First-principles data

CB4Cl6O (No. 160), at 1 GPa
functional: evGW0@PBEsol
computed Eg^dir: 6.902 eV

SiI4 (No. 217)
functional: rev-vdW-DF2
computed Eg^dir: 1.811 eV

ScInS2 (R3m)
functional: HSE06
computed Eg^dir: 2.214 eV

InBiSe2 (No. 160), +1% uniaxial strain along [1-100]
functional: DSH
remark: doubtful: the k-points may have missed a band edge, or a crossing of bands
computed Eg^dir: 0.594 eV

Zr3GeO8 (No. 121), +1.6% uniaxial strain along [001]
functional: SCAN+rVV10
computed Eg^dir: 4.807 eV

AgAlS2 (No. 33), +3% uniaxial strain along [001], other dimensions held
functional: HSE06
computed Eg^dir: 3.147 eV
strain-induced change in total energy: 6.841 meV/atom
uniaxial normal stress (compression negative): 3.357 GPa
experiment: unstrained AgAlS2 (I-42d): band gap 3.13 eV (single crystal, room-temperature gap)

BeMg2SeTe2 (No. 44), +2.4% biaxial strain in the (010) plane
functional: GLLB-SC
computed Eg^dir: 3.448 eV

YSc2Al2N5 (No. 160), -3% biaxial strain in the (0001) plane
functional: HSE06
computed Eg^dir: 1.823 eV

C4H12Si (No. 62)
functional: HSE06+D3
computed Eg^dir: 7.197 eV

MgCN2 (No. 166), -1.5% biaxial strain in the (11-20) plane, other dimensions held
functional: mBJ
computed Eg^dir: 6.283 eV

CdI2-type HfS2
functional: HSE06+D3
computed Eg^dir: 2.829 eV
directionally averaged hole effective mass (harmonic mean): 0.797 m_e

MgZn6Se5Te2 (No. 160)
functional: HSE06
computed Eg^dir: 1.247 eV

AlSCl (No. 160), +1.6% uniaxial strain along [11-20], other dimensions held
functional: HSE06+D3
computed Eg^dir: 5.068 eV
median optical transition energy: 9.358 eV
strain-induced change in total energy: 1.630 meV/atom
uniaxial normal stress (compression negative): 1.384 GPa

rutile SnO2, -1.5% biaxial strain in the (100) plane
functional: HSE06
computed Eg^dir: 3.120 eV
directionally averaged hole effective mass (harmonic mean): 1.416 m_e
strain-induced change in total energy: 5.201 meV/atom
average in-plane normal stress (+ tensile, − compressive): -4.573 GPa
experiment: unstrained SnO2 (rutile, P42/mnm): band gap 3.7 eV

Lu2ScAuO6 (No. 2), on the lattice of Lu2ScCuO6
functional: HSE06
computed Eg^dir: 3.924 eV
median optical transition energy: 9.883 eV

C4H7BrClNS2 (Cc), at 1 GPa
functional: HSE06+D3
computed Eg^dir: 3.600 eV